InAlO3 (R3c), +0.5% biaxial strain in the (10-10) plane
functional: LDA
volume: 10 Å³/atom

Ge3SiO8 (R-3), biaxially strained by -2% in the (10-10) plane
functional: PET-MAD-S 1.6 (machine-learned potential)
volume: 8 Å³/atom

Ge2SSe (Pm), biaxially strained by +2% in the (001) plane
functional: rVV10
volume: 24 Å³/atom

B2 TiRu, +2.4% axial strain in the [110] direction
functional: PW91
volume: 15 Å³/atom
measured: unstrained TiRu (Pm-3m): volume = 14.42 Å³/atom (diffraction)

sodium dysprosium palladium oxide (NaDyPd6O8) (Pm-3)
functional: SevenNet-l3i5 (machine-learned potential)
volume: 12 Å³/atom

W2Mo2SeTe7 (P3m1), biaxially strained by +1% in the (0001) plane
functional: rev-vdW-DF2
volume: 25 Å³/atom

GeSi5C6 (P31m), biaxially strained by +0.5% in the (10-10) plane
functional: PBE
volume: 11 Å³/atom

LaTa3O9 (C2/m), +2% uniaxial strain along [010]
functional: SevenNet-0 (machine-learned potential)
volume: 15 Å³/atom
measured: unstrained LaTa3O9 (Pnma): volume = 12.11 Å³/atom (diffraction)

barium lead manganese oxide (BaPbMn2O6) (P-6m2)
functional: PBE
volume: 14 Å³/atom

barium strontium zirconium oxide (BaSrZr2O6) (P4/mmm)
functional: PET-OMAD-S+D3(BJ) (machine-learned potential)
volume: 14 Å³/atom

neodymium zinc germanide (NdZn2Ge2) (I4/mmm), at a pressure of 0.5 GPa
functional: PBE
volume: 20 Å³/atom

MAX-phase Ti2CGe, +1% axial strain in the [0001] direction
functional: SevenNet-l3i5 (machine-learned potential)
volume: 14 Å³/atom

SiC3 (P-4m2)
functional: PET-OMAD-S (machine-learned potential)
volume: 8 Å³/atom

FeB-type YNi (Pnma)
functional: PET-OMat-S (machine-learned potential)
volume: 20 Å³/atom
measured: volume = 20.34 Å³/atom (diffraction)

LaScSi2O7 (C2), +2.4% biaxial strain in the (010) plane
functional: SCAN
volume: 13 Å³/atom

Ga4TeSe3 (P3m1), +2.4% axial strain in the [11-20] direction
functional: PBE+D3(BJ)
volume: 26 Å³/atom

Ti6Co3Al7 intermetallic (Pmm2)
functional: EAM (force field)
volume: 16 Å³/atom

SnSi3O8 (C2)
functional: PBEsol
volume: 16 Å³/atom

W4Se5Te3 (P3m1)
functional: PBE+D3(BJ)
volume: 21 Å³/atom

Mg2SSe (R3m)
functional: PBEsol
volume: 24 Å³/atom

LiMg2Zn intermetallic (Fm-3m)
functional: PBE+D3
volume: 17 Å³/atom

Ta2VC3 (I4/mmm), +1.5% biaxial strain in the (001) plane
functional: PBEsol
volume: 11 Å³/atom

aluminum indium nitride (AlInN2) (R3m), biaxially strained by +1% in the (0001) plane
functional: PBEsol
volume: 13 Å³/atom

MgInAlO4 (R3m), at 4 GPa
functional: PET-OMat-S (machine-learned potential)
volume: 11 Å³/atom

NaCO2 (P21/c), -1% axial strain in the [010] direction
functional: PBEsol
volume: 12 Å³/atom
measured: unstrained NaCO2 (P21/c): volume = 11.71 Å³/atom (140 K, diffraction)

Y2GeO5 (yttrium oxyorthogermanate) (C2/c), biaxially strained by -0.8% in the (001) plane
functional: PET-OMAD-S (machine-learned potential)
volume: 14 Å³/atom
measured: unstrained Y2GeO5 (C2/c): volume = 14.09 Å³/atom (300 K, diffraction)

TaNbAsP (Imm2), +1.5% axial strain in the [100] direction
functional: PBEsol
volume: 16 Å³/atom

scandium lead niobium oxide (ScPb2NbO6) (Amm2), biaxially strained by -2% in the (001) plane
functional: PBEsol
volume: 13 Å³/atom

MgCd2TeO6 (Fm-3m)
functional: PBE
volume: 12 Å³/atom

InGa3Se3S (P3m1), biaxially strained by -1% in the (0001) plane
functional: PBE+D3(BJ)
volume: 24 Å³/atom

In2Ca2AsSb (P4mm)
functional: PET-OMAD-S (machine-learned potential)
volume: 28 Å³/atom

MgSiO3 (magnesium metasilicate) (Cm), at a pressure of 5 GPa
functional: PBEsol
volume: 9 Å³/atom
measured: MgSiO3 (Pbca) at ambient pressure: volume = 10.41 Å³/atom (diffraction)